Relaxed structures from a DFT study of K on As's site in As2Se3 (P21/c)

They can include metastable forms and reference structures, such as a clean host or a free molecule. Learned potentials proposed many of the starting structures, and made any amorphous part.

A periodic cell (As23KSe36, charge -2), relaxed in r2SCAN+rVV10 with forces of up to 0.11 eV/Å left:
60
Lattice="0 9.9959 0 0.1042 0 12.0943 12.9675 0 0.0064" pbc="T T T"
As 0.75 3.327 0.011
As 8.117 6.709 0.144
As 3.745 6.823 0.129
As 12.44 6.773 0.084
Se 8.801 8.775 1.147
Se 4.482 8.892 1.123
Se 12.899 8.863 1.162
Se 10.524 1.936 1.462
Se 2.154 2.026 1.475
Se 6.207 2.013 1.502
Se 6.563 5.928 1.848
Se 10.969 5.861 1.8
Se 2.217 6.061 1.816
As 10.332 7.953 2.841
As 6.004 8.083 2.808
As 1.583 8.296 2.822
As 0.398 2.733 3.232
As 4.79 3.047 3.198
As 9.309 3.075 3.277
Se 0.196 0.572 4.137
Se 8.502 0.904 4.233
Se 4.219 0.958 4.253
Se 8.855 6.899 4.504
Se 0.333 7.088 4.539
Se 4.566 7.097 4.522
Se 10.969 3.773 4.707
Se 1.935 3.814 4.81
Se 6.391 3.843 4.843
As 2.627 1.833 5.913
As 7.019 1.799 5.91
As 10.275 7.999 6.121
As 6.014 8.239 6.156
As 1.691 8.323 6.155
K 10.971 1.144 6.359
Se 11.085 5.994 7.17
Se 2.375 6.248 7.17
Se 6.558 6.152 7.215
Se 8.479 2.994 7.512
Se 4.07 3.109 7.469
Se 13.021 3.248 7.774
Se 8.812 8.909 7.855
Se 0.138 9.059 7.882
Se 4.532 9.139 7.876
As 8.178 6.82 8.885
As 12.566 6.897 8.86
As 3.887 7.037 8.887
As 7.029 2.022 9.233
As 2.611 2.189 9.198
As 11.635 2.202 9.328
Se 6.498 4.123 10.276
Se 10.779 4.169 10.433
Se 2.359 4.259 10.401
Se 11.128 7.949 10.539
Se 6.85 7.919 10.6
Se 2.475 8.063 10.591
Se 4.317 1.229 10.788
Se 8.595 1.172 10.87
Se 0.168 1.318 11.006
As 4.896 3.205 11.96
As 9.224 3.179 12.017

A periodic cell (As23KSe36), relaxed in r2SCAN+rVV10 with forces of up to 0.16 eV/Å left:
60
Lattice="0 9.9959 0 0.1042 0 12.0943 12.9675 0 0.0064" pbc="T T T"
As 12.437 6.812 0.126
As 3.856 6.863 0.121
As 8.124 6.734 0.156
Se 8.765 8.794 1.194
Se 0.043 8.88 1.214
Se 4.536 8.898 1.181
Se 10.477 2.071 1.407
Se 6.263 2.032 1.462
Se 2.088 2.1 1.513
Se 6.571 5.904 1.847
Se 10.929 5.876 1.799
Se 2.337 6.029 1.832
As 1.685 8.132 2.827
As 10.285 7.925 2.864
As 6.035 8.03 2.868
As 0.78 3.423 3.046
As 9.188 2.995 3.203
As 4.834 3.053 3.157
Se 12.463 1.651 4.023
Se 4.193 0.949 4.177
Se 8.479 0.862 4.157
Se 8.904 6.726 4.519
Se 4.584 7.028 4.555
Se 0.345 7.072 4.558
Se 11.042 3.423 4.757
Se 6.366 3.797 4.87
Se 2.219 3.969 4.877
As 6.982 1.722 5.875
As 2.679 1.846 5.877
As 10.265 7.885 6.146
As 1.729 8.248 6.199
As 6.028 8.178 6.176
K 10.846 0.91 6.62
Se 11.097 5.915 7.201
Se 6.536 6.095 7.257
Se 2.381 6.207 7.267
Se 8.423 2.893 7.496
Se 4.115 2.967 7.504
Se 12.974 3.183 7.722
Se 8.79 8.814 7.864
Se 0.166 8.985 7.913
Se 4.546 9.11 7.878
As 8.149 6.762 8.933
As 12.595 6.825 8.897
As 3.931 7.028 8.929
As 7 1.914 9.231
As 2.62 2.084 9.229
As 11.593 2.215 9.321
Se 6.439 4.06 10.183
Se 2.323 4.207 10.33
Se 10.785 4.207 10.401
Se 6.844 7.935 10.62
Se 11.156 7.95 10.559
Se 2.52 8.056 10.635
Se 4.259 1.209 10.885
Se 8.614 1.185 10.868
Se 0.1 1.294 11.019
As 4.934 3.236 11.939
As 9.151 3.265 11.926
As 0.779 3.336 12.006

A periodic cell (As23KSe36, charge +2), relaxed in r2SCAN+rVV10 with forces of up to 0.15 eV/Å left:
60
Lattice="0 9.9959 0 0.1042 0 12.0943 12.9675 0 0.0064" pbc="T T T"
As 3.825 6.847 0.102
As 8.095 6.79 0.133
As 12.426 6.894 0.138
Se 8.727 8.831 1.205
Se 4.463 8.861 1.201
Se 0.048 8.923 1.271
Se 2.058 2.034 1.392
Se 6.294 2.075 1.422
Se 10.459 2.126 1.507
Se 6.56 5.918 1.82
Se 10.918 5.938 1.796
Se 2.272 5.989 1.776
As 1.691 8.073 2.848
As 6.003 8.018 2.865
As 10.252 7.973 2.875
As 0.821 3.395 3
As 4.829 3.073 3.128
As 9.27 3.096 3.347
Se 12.551 1.611 4.034
Se 4.227 0.916 4.072
Se 8.524 0.938 4.162
Se 8.874 6.745 4.515
Se 4.577 6.988 4.55
Se 0.32 7.016 4.559
Se 11.226 3.44 4.811
Se 2.288 3.94 4.82
Se 6.32 3.81 4.863
As 2.717 1.781 5.774
As 6.976 1.723 5.854
As 10.237 7.897 6.132
As 6.024 8.15 6.148
As 1.719 8.202 6.165
K 10.875 0.923 6.635
Se 2.415 6.186 7.249
Se 10.963 5.971 7.294
Se 6.549 6.099 7.26
Se 8.428 2.946 7.425
Se 4.155 2.832 7.461
Se 8.73 8.895 7.818
Se 0.178 9.006 7.872
Se 4.549 9.088 7.872
Se 0.324 3.572 8.266
As 8.136 6.856 8.935
As 12.517 6.928 8.926
As 3.945 7.01 8.929
As 2.908 1.62 9.149
As 7.113 1.935 9.198
As 11.453 2.36 9.446
Se 1.97 3.802 9.97
Se 6.506 4.075 10.142
Se 10.762 4.331 10.561
Se 2.506 8.045 10.608
Se 6.807 8.003 10.619
Se 11.105 8.032 10.581
Se 8.785 1.257 10.828
Se 4.433 1.137 10.91
Se 12.776 1.129 11.015
As 5.029 3.267 11.882
As 0.574 3.121 12.032
As 9.094 3.311 12.043

A periodic cell (As23KSe36, charge -1, net moment 1 μB), relaxed in r2SCAN+rVV10 with forces of up to 0.10 eV/Å left:
60
Lattice="0 9.9959 0 0.1042 0 12.0943 12.9675 0 0.0064" pbc="T T T"
As 12.44 6.806 0.046
As 3.759 6.842 0.108
As 8.121 6.782 0.124
Se 4.466 8.893 1.148
Se 8.782 8.822 1.181
Se 12.928 8.859 1.17
Se 2.097 2.04 1.401
Se 10.55 2.048 1.433
Se 6.218 2.06 1.524
Se 10.938 5.886 1.729
Se 6.577 5.945 1.817
Se 2.228 6.011 1.778
As 10.337 7.947 2.827
As 5.99 8.066 2.822
As 1.614 8.193 2.801
As 4.781 3.048 3.225
As 9.385 3.11 3.27
As 0.379 2.625 3.358
Se 0.202 0.47 4.182
Se 4.226 0.931 4.245
Se 8.594 0.966 4.223
Se 8.895 6.837 4.494
Se 0.339 7.016 4.523
Se 4.57 7.037 4.523
Se 11.255 3.754 4.572
Se 1.928 3.757 4.86
Se 6.367 3.827 4.883
As 2.654 1.761 5.937
As 7.036 1.773 5.897
As 10.292 7.98 6.104
As 6.002 8.21 6.145
As 1.713 8.251 6.13
K 10.989 1.133 6.382
Se 11.063 5.989 7.182
Se 2.367 6.199 7.2
Se 6.565 6.15 7.235
Se 4.064 3.042 7.512
Se 8.45 2.965 7.523
Se 13.028 3.223 7.801
Se 8.813 8.926 7.812
Se 0.155 9.027 7.841
Se 4.516 9.129 7.857
As 8.176 6.867 8.891
As 12.583 6.891 8.854
As 3.889 7.037 8.889
As 2.533 2.207 9.228
As 7.005 2.008 9.277
As 11.571 2.217 9.325
Se 6.482 4.136 10.275
Se 10.728 4.221 10.381
Se 2.313 4.295 10.404
Se 11.152 7.997 10.51
Se 6.841 7.989 10.588
Se 2.481 8.09 10.586
Se 8.598 1.201 10.903
Se 4.251 1.281 10.885
Se 13.03 1.359 11.045
As 4.906 3.278 11.996
As 9.193 3.261 11.983
As 0.784 3.39 12.093

A periodic cell (As23KSe36, charge +1, net moment 1 μB), relaxed in r2SCAN+rVV10 with forces of up to 0.18 eV/Å left:
60
Lattice="0 9.9959 0 0.1042 0 12.0943 12.9675 0 0.0064" pbc="T T T"
As 3.82 6.82 0.097
As 8.108 6.775 0.126
As 12.417 6.856 0.115
Se 4.47 8.846 1.181
Se 8.731 8.826 1.188
Se 0.05 8.898 1.224
Se 2.09 2.03 1.452
Se 6.283 2.028 1.465
Se 10.487 2.1 1.48
Se 6.574 5.91 1.817
Se 10.913 5.922 1.797
Se 2.276 5.981 1.789
As 1.67 8.076 2.83
As 6.003 8.013 2.856
As 10.259 7.97 2.857
As 0.792 3.346 3.022
As 4.827 3.042 3.151
As 9.273 3.05 3.314
Se 4.202 0.912 4.139
Se 12.518 1.578 4.075
Se 8.527 0.911 4.19
Se 8.879 6.761 4.507
Se 0.296 7.031 4.545
Se 4.572 6.991 4.542
Se 11.186 3.419 4.823
Se 2.239 3.923 4.847
Se 6.339 3.799 4.867
As 2.701 1.797 5.846
As 6.987 1.732 5.884
As 10.222 7.935 6.128
As 1.701 8.217 6.156
As 6.004 8.162 6.153
K 10.858 0.923 6.685
Se 10.999 5.984 7.221
Se 6.546 6.098 7.246
Se 2.371 6.19 7.236
Se 4.146 2.895 7.489
Se 8.436 2.945 7.465
Se 8.725 8.885 7.83
Se 0.174 9.01 7.877
Se 4.513 9.092 7.853
Se 0.156 3.455 8.007
As 8.137 6.828 8.92
As 12.537 6.891 8.886
As 3.924 7.004 8.903
As 2.795 1.845 9.22
As 7.087 1.929 9.225
As 11.539 2.368 9.376
Se 2.227 4.013 10.174
Se 6.478 4.057 10.186
Se 10.769 4.313 10.505
Se 2.499 8.022 10.605
Se 6.81 7.976 10.605
Se 11.129 8.013 10.554
Se 4.386 1.142 10.892
Se 8.726 1.22 10.857
Se 12.912 1.246 11.005
As 4.989 3.219 11.928
As 0.748 3.248 11.993
As 9.14 3.281 12.005

A periodic cell (As23KSe36, charge -2), relaxed in r2SCAN+rVV10 with forces of up to 0.13 eV/Å left:
60
Lattice="0 9.9959 0 0.1042 0 12.0943 12.9675 0 0.0064" pbc="T T T"
As 12.325 6.689 0.143
As 3.749 6.761 0.152
As 8.068 6.781 0.159
Se 0.032 8.789 1.167
Se 4.362 8.838 1.178
Se 8.721 8.855 1.172
Se 6.264 2.06 1.445
Se 2.208 2.034 1.504
Se 10.584 1.956 1.495
Se 2.209 5.913 1.835
Se 10.808 5.924 1.885
Se 6.53 5.973 1.871
As 1.579 8.035 2.839
As 5.94 8.108 2.852
As 10.287 8.074 2.851
As 0.768 3.037 3.108
As 4.813 3.005 3.208
As 9.203 2.953 3.232
Se 0.177 0.917 4.106
Se 4.379 0.94 4.322
Se 8.572 0.876 4.294
Se 0.22 7 4.591
Se 8.874 7.018 4.562
Se 4.561 7.072 4.58
Se 2.331 3.936 4.743
Se 10.829 3.76 4.811
Se 6.478 3.887 4.808
As 11.694 1.785 5.89
As 7.029 1.873 5.934
As 2.687 1.957 6.009
As 1.625 8.215 6.188
As 10.292 8.184 6.174
As 5.959 8.277 6.192
Se 10.888 6.114 7.248
Se 2.313 6.164 7.229
Se 6.622 6.208 7.225
Se 0.098 2.961 7.36
Se 4.136 3.103 7.561
Se 8.492 3.077 7.554
Se 0.126 8.978 7.938
Se 4.439 9.092 7.911
Se 8.74 9.054 7.859
As 12.45 6.849 8.933
As 3.867 6.95 8.901
As 8.168 6.955 8.928
K 10.915 1.246 9.001
As 2.618 1.946 9.295
As 7.026 2.134 9.274
Se 2.132 4.095 10.251
Se 6.446 4.231 10.286
Se 11.12 4.102 10.51
Se 2.457 7.953 10.619
Se 6.782 8.017 10.637
Se 11.074 7.955 10.623
Se 0.454 1.001 10.827
Se 4.361 1.219 10.874
Se 8.538 1.326 10.97
As 0.585 3.034 11.882
As 4.91 3.252 11.976
As 9.445 3.374 11.985

A periodic cell (As23KSe36), relaxed in r2SCAN+rVV10 with forces of up to 0.16 eV/Å left:
60
Lattice="0 9.9959 0 0.1042 0 12.0943 12.9675 0 0.0064" pbc="T T T"
As 12.358 6.724 0.15
As 3.747 6.799 0.076
As 8.036 6.789 0.112
Se 8.742 8.828 1.149
Se 4.385 8.857 1.117
Se 12.963 8.757 1.202
Se 10.53 1.984 1.525
Se 6.282 2.133 1.461
Se 2.121 1.579 1.614
Se 2.263 5.928 1.798
Se 6.514 5.969 1.827
Se 10.841 5.871 1.856
As 1.635 8.026 2.819
As 10.263 8.004 2.842
As 5.935 8.104 2.809
As 0.526 2.788 3.057
As 4.852 3.065 3.244
As 9.162 3.016 3.272
Se 12.914 0.742 4.191
Se 8.542 0.895 4.241
Se 4.223 0.966 4.192
Se 0.251 6.988 4.531
Se 8.85 6.961 4.542
Se 4.543 7.057 4.524
Se 2.023 3.828 4.634
Se 10.847 3.726 4.845
Se 6.443 3.858 4.897
As 2.453 1.872 5.934
As 11.523 1.702 5.977
As 7.069 1.804 5.95
As 10.301 8.123 6.138
As 1.671 8.194 6.111
As 5.919 8.297 6.133
Se 2.334 6.144 7.149
Se 10.919 6.069 7.224
Se 6.558 6.244 7.206
Se 0.071 2.776 7.413
Se 3.99 2.981 7.494
Se 8.543 3.007 7.54
Se 8.772 9.05 7.817
Se 4.383 9.119 7.844
Se 0.172 8.932 7.882
As 12.511 6.812 8.87
As 3.848 6.992 8.853
As 8.132 6.978 8.882
As 7.045 2.122 9.25
K 11.162 0.903 9.289
As 2.655 2.048 9.322
Se 2.106 4.282 10.114
Se 6.47 4.25 10.229
Se 11.326 3.884 10.413
Se 11.097 7.875 10.582
Se 2.419 8.007 10.572
Se 6.781 8.062 10.597
Se 4.386 1.315 10.872
Se 8.562 1.352 10.969
Se 0.748 1.439 11.838
As 0.392 3.803 11.77
As 4.983 3.342 11.968
As 9.493 3.347 11.993

A periodic cell (As23KSe36, charge -1, atomic moments summing to 0.5 μB), relaxed in r2SCAN+rVV10 with forces of up to 0.14 eV/Å left:
60
Lattice="0 9.9959 0 0.1042 0 12.0943 12.9675 0 0.0064" pbc="T T T"
As 12.321 6.735 0.15
As 3.763 6.79 0.088
As 8.063 6.762 0.127
Se 4.43 8.852 1.125
Se 8.72 8.82 1.178
Se 12.952 8.78 1.193
Se 6.261 2.046 1.48
Se 10.497 1.96 1.503
Se 2.071 1.566 1.563
Se 2.263 5.947 1.811
Se 6.544 5.944 1.842
Se 10.796 5.896 1.863
As 1.612 8.046 2.82
As 5.959 8.082 2.824
As 10.255 8.024 2.874
As 0.493 2.799 3.014
As 4.843 3.015 3.236
As 9.16 3.003 3.244
Se 12.891 0.769 4.216
Se 4.192 0.93 4.202
Se 8.577 0.879 4.285
Se 0.238 7.002 4.536
Se 4.555 7.048 4.54
Se 2.027 3.82 4.582
Se 8.853 6.981 4.584
Se 10.841 3.77 4.799
Se 6.445 3.815 4.878
As 2.459 1.868 5.904
As 7.091 1.782 5.968
As 11.517 1.77 5.996
As 1.647 8.225 6.124
As 5.932 8.287 6.148
As 10.314 8.144 6.171
Se 10.923 6.062 7.248
Se 2.292 6.16 7.162
Se 6.585 6.224 7.205
Se 0.07 2.861 7.408
Se 4.043 2.962 7.413
Se 8.534 3.016 7.547
Se 4.389 9.123 7.835
Se 8.786 9.056 7.848
Se 0.141 8.971 7.866
As 3.845 6.974 8.838
As 12.506 6.807 8.891
As 8.159 6.951 8.888
As 7.035 2.085 9.242
K 11.189 1.004 9.338
As 2.709 2.082 9.274
Se 2.305 4.301 10.11
Se 6.494 4.201 10.262
Se 11.304 4.03 10.489
Se 11.085 7.908 10.58
Se 2.441 7.987 10.574
Se 6.783 8.001 10.603
Se 4.413 1.253 10.82
Se 8.487 1.243 10.966
As 0.413 3.905 11.715
Se 0.732 1.517 11.771
As 4.971 3.259 11.97
As 9.368 3.27 11.997

A periodic cell (As23KSe36), relaxed in r2SCAN+rVV10:
60
Lattice="0 9.9959 0 0.1042 0 12.0943 12.9675 0 0.0064" pbc="T T T"
As 3.781 6.796 0.1
As 8.077 6.784 0.134
As 12.388 6.72 0.159
Se 4.418 8.861 1.135
Se 0.025 8.76 1.217
Se 8.771 8.829 1.176
Se 6.273 2.11 1.495
Se 2.099 1.564 1.629
Se 10.545 2.009 1.552
Se 2.299 5.924 1.823
Se 6.546 5.962 1.843
Se 10.859 5.877 1.858
As 1.662 8.027 2.838
As 5.972 8.097 2.825
As 10.297 8.003 2.867
As 0.516 2.796 3.076
As 9.14 3.036 3.278
As 4.831 3.064 3.254
Se 12.879 0.768 4.222
Se 8.52 0.913 4.247
Se 4.209 0.974 4.251
Se 0.286 6.975 4.549
Se 4.582 7.056 4.548
Se 2.034 3.824 4.643
Se 8.876 6.992 4.58
Se 6.424 3.849 4.907
Se 10.815 3.753 4.854
As 2.485 1.863 5.933
As 11.496 1.743 6.014
As 7.064 1.805 5.971
As 1.701 8.187 6.129
As 10.341 8.143 6.17
As 5.954 8.293 6.157
Se 2.37 6.139 7.17
Se 10.967 6.081 7.234
Se 6.612 6.245 7.225
Se 13.019 2.826 7.431
Se 3.993 2.958 7.517
Se 8.514 3.021 7.55
Se 8.801 9.075 7.839
Se 0.216 8.956 7.895
Se 4.416 9.12 7.859
As 12.558 6.825 8.884
As 3.888 6.992 8.866
As 8.179 6.992 8.906
K 11.176 0.944 9.302
As 2.623 2.041 9.322
As 7.052 2.119 9.274
Se 2.093 4.278 10.101
Se 6.474 4.228 10.281
Se 11.314 3.896 10.44
Se 11.135 7.89 10.592
Se 2.454 7.988 10.585
Se 6.809 8.048 10.624
Se 4.354 1.32 10.879
Se 8.551 1.353 11.019
As 0.41 3.794 11.782
Se 0.727 1.43 11.855
As 4.969 3.323 12.002
As 9.472 3.35 12.025

A periodic cell (As23KSe36), relaxed in r2SCAN+rVV10 with forces of up to 0.13 eV/Å left:
60
Lattice="0 9.9959 0 0.1042 0 12.0943 12.9675 0 0.0064" pbc="T T T"
As 0.857 3.673 0.078
As 8.095 6.705 0.149
As 12.458 6.799 0.115
As 3.808 6.869 0.098
Se 0.034 8.922 1.074
Se 4.506 8.906 1.142
Se 8.77 8.768 1.161
Se 2.085 2.062 1.408
Se 6.256 2.04 1.52
Se 10.44 1.964 1.606
Se 10.983 5.899 1.835
Se 2.291 6.081 1.834
Se 6.542 5.91 1.853
As 10.331 7.993 2.833
As 5.996 8.054 2.84
As 1.643 8.226 2.764
As 0.598 3.025 3.126
As 4.785 3.017 3.25
As 9.059 2.981 3.336
Se 0.098 0.881 4.054
Se 8.47 0.848 4.297
Se 4.217 0.927 4.262
Se 8.933 6.893 4.518
Se 4.534 7.042 4.514
Se 0.314 7.12 4.496
Se 2.147 3.911 4.753
Se 10.771 3.739 4.854
Se 6.361 3.801 4.919
As 11.595 1.733 5.873
As 2.523 1.868 5.936
As 6.963 1.746 5.979
As 10.323 8.062 6.143
As 5.971 8.205 6.134
As 1.716 8.279 6.141
Se 11.039 6.031 7.214
Se 6.506 6.122 7.207
Se 2.359 6.217 7.18
Se 12.972 2.8 7.419
Se 4.037 2.982 7.537
Se 8.466 2.923 7.566
Se 8.682 8.877 7.771
Se 0.202 8.991 7.918
Se 4.493 9.124 7.854
K 10.784 0.883 8.889
As 8.123 6.81 8.865
As 12.586 6.839 8.874
As 3.9 7.026 8.879
As 6.976 2.02 9.28
As 2.695 2.073 9.339
Se 6.5 4.153 10.28
Se 2.326 4.271 10.268
Se 11.032 3.745 10.488
Se 6.828 7.921 10.601
Se 11.107 7.857 10.551
Se 2.494 8.074 10.59
Se 4.345 1.267 10.929
Se 8.444 1.145 11.006
Se 12.558 2.061 11.099
As 4.994 3.298 12.025
As 9.222 3.16 12.09

A periodic cell (As47KSe72, charge -1, atomic moments summing to 0.5 μB), relaxed in r2SCAN+rVV10:
120
Lattice="0.1042 9.9959 12.0943 -0.1042 9.9959 -12.0943 -12.9675 9.9959 -0.0064" pbc="T T T"
Se -12.949 18.907 -10.891
Se -2.436 11.989 -10.634
Se -6.467 15.9 -10.256
As -11.352 18.077 -9.274
As -3.769 13.008 -8.85
Se -12.97 20.849 -7.974
Se -4.415 10.885 -7.884
Se -12.75 17.037 -7.551
Se -8.435 17.009 -7.545
Se -2.16 13.736 -7.223
Se -6.57 13.781 -7.218
As -5.905 11.728 -6.171
As -10.392 21.772 -6.177
As -1.407 11.731 -6.089
As -11.315 18.209 -5.958
As -2.704 8.213 -5.939
As -7.042 18.234 -5.934
Se -2.07 6.139 -4.912
Se -10.678 16.134 -4.941
Se -6.389 16.183 -4.875
Se -2.067 16.119 -4.836
Se -8.969 12.986 -4.681
Se -4.475 12.909 -4.561
Se -13.002 22.851 -4.614
Se -8.916 22.934 -4.617
Se -4.245 9.045 -4.224
Se -12.79 18.961 -4.167
Se -8.56 19.061 -4.205
Se -4.206 19.057 -4.227
As -0.462 6.822 -3.247
As -4.854 6.925 -3.223
As -9.123 16.923 -3.241
As -4.807 16.957 -3.204
As -0.511 16.967 -3.187
As -10.321 11.966 -2.915
As -6.03 12.007 -2.884
As -6.014 21.977 -2.832
As -10.328 22.131 -2.773
K -1.845 10.973 -2.717
Se -2.271 4.065 -1.853
Se -10.902 14.086 -1.933
Se -6.612 14.132 -1.897
Se -10.641 24.339 -1.912
Se -1.897 14.004 -1.589
Se -1.888 7.815 -1.505
Se -6.237 7.944 -1.49
Se -10.547 17.916 -1.504
Se -6.214 17.968 -1.481
Se -1.923 18.074 -1.505
Se -8.712 11.202 -1.267
Se -0.052 1.188 -1.23
Se -8.684 21.212 -1.2
Se -4.427 21.174 -1.182
Se -4.585 11.233 -1.126
As -12.737 23.985 -0.408
Se -12.423 21.6 -0.301
As -12.367 13.23 -0.173
As -8.103 13.245 -0.162
As -3.763 3.219 -0.107
As -3.772 13.294 -0.093
As -8.084 23.233 -0.107
As -0.504 6.611 0.122
As -4.85 6.702 0.109
As -9.132 16.705 0.092
As -4.796 16.756 0.124
As -0.528 16.882 0.113
As -9.165 26.758 0.103
Se -4.153 8.753 1.148
Se -12.867 18.685 1.127
Se -8.496 18.759 1.147
Se -8.507 8.832 1.152
Se -4.216 18.822 1.193
Se -10.934 12.011 1.375
Se -6.726 12.006 1.442
Se -2.517 11.971 1.496
Se -6.652 22 1.481
Se -10.967 21.586 1.584
Se -2.03 5.814 1.841
Se -10.643 15.853 1.812
Se -6.303 15.876 1.835
Se -2.005 15.96 1.828
Se -10.696 25.946 1.812
As -2.601 7.947 2.83
As -6.939 8.041 2.814
As -11.27 17.967 2.804
As -6.936 17.986 2.832
As -2.62 18.065 2.845
As -12.347 12.984 3.149
As -12.52 22.774 3.083
As -8.156 12.99 3.182
As -3.917 12.965 3.214
As -8.036 23.014 3.201
Se -4.46 10.845 4.228
Se -0.191 10.757 4.24
Se -8.712 10.884 4.187
Se -8.696 20.898 4.158
Se -12.662 16.949 4.53
Se -8.36 16.977 4.548
Se -4.013 6.949 4.562
Se -4.002 17.005 4.563
Se -10.975 23.706 4.704
Se -10.756 13.815 4.76
Se -2.241 13.754 4.804
Se -6.575 13.781 4.858
As -5.963 11.735 5.94
As -1.675 11.718 5.925
As -10.261 21.722 5.854
As -11.279 18.21 6.125
As -6.984 18.228 6.147
As -2.595 8.16 6.159
Se -10.707 16.163 7.225
Se -6.336 16.172 7.212
Se -0.219 12.942 7.478
Se -4.528 12.977 7.507
Se -12.803 19.07 7.833
Se -8.509 19.081 7.834
As -9.101 16.942 8.859
As -1.575 11.943 9.245
Se -6.468 14.105 10.26
Se -10.453 18.004 10.599

A periodic cell (As47KSe72, charge -2), relaxed in r2SCAN+rVV10:
120
Lattice="0.1042 9.9959 12.0943 -0.1042 9.9959 -12.0943 -12.9675 9.9959 -0.0064" pbc="T T T"
Se -2.444 11.988 -10.648
Se -6.465 15.911 -10.245
As -11.391 17.993 -9.297
As -3.803 13.003 -8.886
Se -12.927 20.876 -8.034
Se -4.417 10.893 -7.876
Se -12.756 16.979 -7.531
Se -8.429 17.014 -7.527
Se -2.18 13.776 -7.294
Se -6.591 13.793 -7.243
As -5.921 11.764 -6.172
As -1.358 11.792 -6.186
As -10.334 21.878 -6.151
As -11.34 18.216 -5.958
As -2.722 8.212 -5.935
As -7.032 18.254 -5.931
Se -2.064 6.162 -4.879
Se -2.128 16.132 -4.86
Se -10.664 16.18 -4.886
Se -6.376 16.203 -4.876
Se -12.933 22.947 -4.75
Se -8.845 12.986 -4.591
Se -4.524 13.011 -4.576
Se -4.299 9.034 -4.248
Se -12.819 19.028 -4.197
Se -8.554 19.102 -4.22
Se -4.228 19.086 -4.22
As -4.852 6.923 -3.201
As -0.475 6.907 -3.213
As -0.573 16.916 -3.182
As -9.105 16.98 -3.211
As -4.801 16.975 -3.195
K -2.105 11.233 -3.057
As -10.247 11.969 -2.883
As -6.025 21.983 -2.859
As -5.977 12.045 -2.843
As -10.438 21.923 -2.824
Se -10.856 14.087 -1.909
Se -6.593 14.161 -1.863
Se -2.246 4.066 -1.842
Se -10.87 24.066 -1.827
Se -2.03 14.141 -1.644
Se -1.898 7.908 -1.493
Se -6.241 7.952 -1.479
Se -10.521 17.973 -1.484
Se -6.209 17.992 -1.468
Se -1.933 18.015 -1.474
Se -12.583 20.993 -1.275
Se -0.061 1.186 -1.209
Se -8.67 11.198 -1.223
Se -8.726 21.164 -1.21
Se -4.438 21.176 -1.197
Se -4.518 11.294 -1.101
As -12.343 13.226 -0.176
As -12.443 23.016 -0.19
As -3.766 3.212 -0.125
As -8.046 13.237 -0.125
As -3.609 13.388 -0.131
As -8.143 23.203 -0.146
As -4.843 6.726 0.126
As -0.482 6.748 0.142
As -9.132 16.748 0.127
As -0.598 16.658 0.08
As -4.8 16.763 0.13
As -9.176 26.705 0.115
Se -4.167 8.788 1.143
Se -12.876 28.728 1.139
Se -8.537 8.782 1.151
Se -12.798 18.807 1.164
Se -8.496 18.8 1.181
Se -4.174 18.821 1.194
Se -10.904 11.984 1.347
Se -6.639 11.981 1.424
Se -2.328 11.948 1.466
Se -6.697 22.01 1.465
Se -10.885 21.994 1.585
Se -2.017 5.899 1.838
Se -10.663 15.898 1.828
Se -6.326 15.9 1.838
Se -2.09 15.885 1.844
Se -10.696 25.858 1.82
As -6.954 8.047 2.827
As -2.608 8.02 2.833
As -6.934 18.006 2.849
As -2.591 18.021 2.843
As -11.283 18.003 2.864
As -12.281 13.005 3.102
As -3.752 12.93 3.164
As -8.062 12.976 3.171
As -12.333 22.993 3.192
As -8.095 22.993 3.202
Se -4.354 10.85 4.227
Se -8.624 10.9 4.218
Se 0.017 10.896 4.244
Se -8.625 20.877 4.234
Se -4.021 7.001 4.551
Se -12.688 16.976 4.575
Se -8.345 16.984 4.565
Se -4.004 16.989 4.566
Se -10.662 13.862 4.678
Se -6.444 13.807 4.794
Se -2.216 13.758 4.859
Se -10.816 23.789 4.916
As -1.543 11.726 5.917
As -5.9 11.775 5.908
As -10.153 21.735 5.93
As -2.612 8.201 6.166
As -11.297 18.194 6.184
As -6.96 18.206 6.171
Se -10.661 16.131 7.22
Se -6.308 16.148 7.215
Se -8.802 13.047 7.506
Se -4.486 12.985 7.52
Se -0.153 12.964 7.521
Se -12.82 19.031 7.896
Se -8.48 19.031 7.893
As -9.085 16.903 8.882
As -1.556 11.954 9.241
Se -6.469 14.092 10.264
Se -10.471 17.934 10.61

A periodic cell (As23KSe36, charge -2), relaxed in r2SCAN+rVV10 with forces of up to 0.12 eV/Å left:
60
Lattice="0 9.9959 0 0.1042 0 12.0943 12.9675 0 0.0064" pbc="T T T"
As 12.367 6.732 0.135
As 3.763 6.759 0.16
As 8.122 6.77 0.174
Se 0.094 8.815 1.158
Se 4.389 8.826 1.199
Se 8.763 8.842 1.207
Se 2.076 2.006 1.509
Se 6.285 1.974 1.479
Se 10.658 1.969 1.502
Se 2.224 5.92 1.852
Se 10.86 5.937 1.87
Se 6.582 5.955 1.881
As 1.607 8.042 2.865
As 5.957 8.074 2.875
As 10.337 8.067 2.876
As 0.701 3.047 3.155
As 4.849 2.975 3.225
As 9.234 2.976 3.182
Se 0.085 0.957 4.173
Se 4.299 0.909 4.319
Se 8.627 0.898 4.287
Se 0.239 6.993 4.6
Se 4.582 7.013 4.595
Se 8.914 7.027 4.575
Se 6.476 3.827 4.831
Se 10.767 3.843 4.817
Se 2.316 3.902 4.765
As 7.094 1.816 5.948
As 2.719 1.914 6.007
As 11.635 1.897 5.966
As 1.656 8.194 6.191
As 5.974 8.231 6.209
As 10.32 8.192 6.194
Se 6.64 6.169 7.25
Se 2.313 6.142 7.257
Se 10.929 6.126 7.253
Se 0.067 3.043 7.412
Se 8.497 3.031 7.572
Se 4.167 3.072 7.565
Se 0.174 9.011 7.938
Se 4.456 9.071 7.918
Se 8.737 9.051 7.859
As 3.873 6.94 8.919
As 8.204 6.939 8.932
As 12.481 6.884 8.94
K 10.926 1.233 9.06
As 2.644 1.987 9.293
As 7.044 2.047 9.299
Se 2.174 4.116 10.285
Se 6.464 4.152 10.312
Se 11.001 4.121 10.444
Se 2.478 7.976 10.635
Se 11.107 7.993 10.624
Se 6.816 7.981 10.651
Se 0.408 1.033 10.824
Se 4.333 1.203 10.905
Se 8.548 1.279 11.024
As 0.591 3.052 11.913
As 4.956 3.216 12.014
As 9.446 3.374 11.994
